Simulation summary

Compound & Space group & System & Theory & Volume [Å³/atom] & experimental value \\
\hline
GaP & Pa-3 & - & GFN1-xTB (tight binding) & 21.0 & GaP (F-43m): volume 20.24 Å³/atom (diffraction) \\
AlB2-type VB2 & P6/mmm & -0.8% uniaxial strain along [1-100] & PBEsol & 7.7 & unstrained VB2 (P6/mmm): volume 7.93 Å³/atom (295 K, diffraction) \\
In2Al3P2As3 & R3m & -1.5% biaxial strain in the (11-20) plane & RPBE & 25.0 & - \\
LiCaBi & F-43m & - & LDA & 29.3 & - \\
Pb4SSe2Te & Pmmm & - & r2SCAN & 29.9 & - \\
hexagonal La2O2S & P-3m1 & - & SevenNet-0 (machine-learned potential) & 19.9 & volume 19.70 Å³/atom (diffraction) \\
PtCuAl4 & #65 & at 3 GPa & r2SCAN & 16.3 & - \\
CdHgIn2Al2O8 & Pm & -2.4% biaxial strain in the (001) plane & PET-OMAD-S (machine-learned potential) & 12.0 & - \\
RhPtCo3Al10 & #6 & - & PBEsol & 15.6 & - \\
Sr2HfTiO6 & #123 & at 10 GPa & PBE & 12.6 & - \\
Hf2TiNiSi4 & #6 & - & r2SCAN & 15.8 & - \\
HfWO5 & #107 & at 6 GPa & PBE & 18.7 & - \\